DFT results

| Crystal | Space group | Case | lab value | Functional | Remark | Result |
|---|---|---|---|---|---|---|
| hexagonal lithium antimonide | - | - | a = 4.689, c = 8.328 Å, density = 2.96 g/cm³ (α, Na3As type, high-temperature modification) | PBE | - | cell parameter a 4.679 Å; lattice constant c 8.325 Å; density 3.000 g/cc; mean nearest-neighbor separation 2.702 Å; minimum distance between any two atoms 2.702 Å |
| orthorhombic barium hydride | - | strontium at the barium position (SrBa), 1/8 substitution | - | r²SCAN | - | cell parameter a 6.735 Å; b-axis length 4.117 Å; lattice constant c 7.777 Å; mean dopant–neighbour distance over the 9 closest atoms 2.687 Å; relative variation of the volume per atom -2.490 % |
| selenium | Pbam | chlorine on a lattice site (ClSe), 1/32 substitution | - | PBE | doubtful | cell parameter a 4.537 Å; b-axis length 8.552 Å |
| W2B | I4/mcm | - | a = 5.564, c = 4.74 Å (γ, tetragonal) | r²SCAN | - | cell parameter a 5.563 Å; lattice constant c 4.756 Å |
| In3Ga2Sb5 | C2 | - | - | PBEsol | - | cell parameter a 14.17 Å; b-axis length 6.361 Å; lattice constant c 10.03 Å; density 5.656 g/cc; mean nearest-neighbor separation 2.703 Å; β (conventional cell) 134.8 ° |
| Na2HgO2 | - | (110) slab, ca. 7 Å thick | - | PBE | - | cell parameter a 4.904 Å; b-axis length 13.51 Å; mean nearest-neighbor separation 2.142 Å; distance between the outermost atomic planes 5.090 Å |
| Mg6CuSn | Amm2 | - | - | PBE | - | cell parameter a 4.959 Å; b-axis length 6.173 Å; lattice constant c 11.13 Å |
| alpha-gallium | - | mercury on a lattice site (HgGa), 1/32 substitution | - | PBE | - | cell parameter a 4.500 Å; b-axis length 7.882 Å; lattice constant c 4.686 Å; mean dopant–neighbour distance over the 7 closest atoms 2.819 Å; relative variation of the volume per atom 1.045 % |
| rock-salt quicklime | - | - | a = 4.811 Å (rock salt, single crystal, 297 K, X-ray diffraction), density = 3.37 g/cm³ (lime) | PBE | - | cell parameter a 4.831 Å; density 3.304 g/cc; mean nearest-neighbor separation 2.415 Å; minimum distance between any two atoms 2.415 Å |
| Al5PAs4 | Imm2 | - | - | PBEsol | - | cell parameter a 3.990 Å; b-axis length 19.94 Å; lattice constant c 5.633 Å; density 3.451 g/cc; mean nearest-neighbor separation 2.424 Å; mean bond length at the As site for 4-fold coordination 2.455 Å |
| TaSiC2 | R3m | - | - | PBE | - | cell parameter a 3.212 Å; lattice constant c 16.70 Å; density 7.784 g/cc; mean nearest-neighbor separation 1.969 Å; minimum distance between any two atoms 1.930 Å |
| BaCa2PbO | P4/mmm | - | - | PBE | - | cell parameter a 5.026 Å; lattice constant c 5.378 Å |
| TaNbN2 | Pmm2 | - | - | PBE | - | cell parameter a 2.891 Å; b-axis length 2.957 Å; lattice constant c 5.119 Å; density 11.45 g/cc; mean nearest-neighbor separation 2.228 Å; mean bond length at the N site for 6-fold coordination 2.237 Å |
| GeSi2C2Sn | P3m1 | phosphorus at the silicon position (PSi) (next to 4 C), 1/8 substitution | - | PBEsol | - | cell parameter a 3.513 Å; lattice constant c 8.676 Å; mean dopant–neighbour distance over the 4 closest atoms 2.151 Å; relative variation of the volume per atom 1.857 % |
| InAlAsBi | Pmm2 | - | - | PBEsol | - | cell parameter a 4.342 Å; b-axis length 4.413 Å; lattice constant c 6.223 Å |
| beta-silicon nitride | P63/m | oxygen at the nitrogen position (ON) (site 2 of 2), 1/16 substitution | - | PBE | doubtful | cell parameter a 7.673 Å; lattice constant c 2.948 Å |
| HfZr2SiO8 | I-4 | - | - | PBE | - | cell parameter a 4.983 Å; lattice constant c 10.52 Å |
| rock-salt strontia | Fm-3m | barium at the strontium position (BaSr), 1/16 substitution | - | PBEsol | - | cell parameter a 5.158 Å; mean dopant–neighbour distance over the 6 closest atoms 2.649 Å; relative variation of the volume per atom 1.437 % |
| Ti2HfCN2 | Immm | bismuth at the titanium position (BiTi), dopant: Bi, 25% | - | r²SCAN | - | cell parameter a 3.218 Å; b-axis length 4.557 Å; lattice constant c 9.595 Å; mean dopant–neighbour distance over the 6 closest atoms 2.410 Å; relative variation of the volume per atom 11.58 % |
| SnSi7 | P3m1 | As substituting for Si (site 1 of 7), 1 in 28 | - | PBEsol | - | cell parameter a 3.930 Å; lattice constant c 12.95 Å; mean dopant–neighbour distance over the 4 closest atoms 2.455 Å; relative variation of the volume per atom 0.412 % |
| SnGe2N4 | P21/m | silicon at the germanium position (SiGe) (site 2 of 2), 1/8 substitution | - | r²SCAN | - | cell parameter a 8.241 Å; b-axis length 3.173 Å; lattice constant c 8.311 Å; mean dopant–neighbour distance over the 4 closest atoms 1.756 Å; relative variation of the volume per atom -1.442 % |
| GaAlAs2 | P1 | silicon at the gallium position (SiGa) (site 2 of 2), 1/8 substitution | - | r²SCAN | - | cell parameter a 4.033 Å; b-axis length 6.920 Å; lattice constant c 6.929 Å; mean dopant–neighbour distance over the 4 closest atoms 2.400 Å; relative variation of the volume per atom -0.030 % |
| NiCuAl2 | P4/mmm | - | - | PBE | - | cell parameter a 2.910 Å; lattice constant c 5.979 Å; density 5.779 g/cc; mean nearest-neighbor separation 2.523 Å; minimum distance between any two atoms 2.503 Å |
| chalcopyrite ZnSnAs2 | I-42d | S substituting for As, 6.25% S | - | r²SCAN | - | cell parameter a 5.878 Å; lattice constant c 11.75 Å; mean dopant–neighbour distance over the 4 closest atoms 2.548 Å; relative variation of the volume per atom 0.296 % |
| ThAu | Cmcm | - | - | r²SCAN | - | cell parameter a 3.851 Å; b-axis length 11.81 Å; lattice constant c 4.585 Å |
| TaNbCo4 | F-43m | - | - | PBE | - | cell parameter a 6.721 Å |
| SrCu4As2 | R-3m | silicon at the arsenic position (SiAs), dopant: Si, 25% | - | r²SCAN | - | cell parameter a 4.128 Å; lattice constant c 23.84 Å; mean dopant–neighbour distance over the 10 closest atoms 2.716 Å; relative variation of the volume per atom -0.600 % |
| Ba2Ag2CS | P-6m2 | - | - | PBEsol | - | cell parameter a 4.265 Å; lattice constant c 8.814 Å |
| Ga3Al2Sb5 | Imm2 | - | - | PBEsol | - | cell parameter a 4.354 Å; b-axis length 21.69 Å; lattice constant c 6.116 Å; density 5.013 g/cc; mean nearest-neighbor separation 2.652 Å; minimum distance between any two atoms 2.646 Å |
| Nb3AsP2 | Cm | carbon at the arsenic position (CAs) (site 1 of 2), dopant: C, 16.7% | - | PBEsol | - | cell parameter a 15.13 Å; b-axis length 3.328 Å; lattice constant c 10.03 Å; mean dopant–neighbour distance over the 6 closest atoms 2.396 Å; relative variation of the volume per atom -1.948 % |
| Fe3Sn | P63/mmc | lead at the tin position (PbSn), dopant: Pb, 25% | - | PBEsol | - | cell parameter a 5.400 Å; lattice constant c 4.255 Å; mean dopant–neighbour distance over the 12 closest atoms 2.729 Å; relative variation of the volume per atom 1.833 % |
| rutile-type chromium dioxide | - | scandium at the chromium position (ScCr), 1/8 substitution | - | r²SCAN | - | cell parameter a 4.467 Å; lattice constant c 2.939 Å; mean dopant–neighbour distance over the 6 closest atoms 2.048 Å; relative variation of the volume per atom 2.962 % |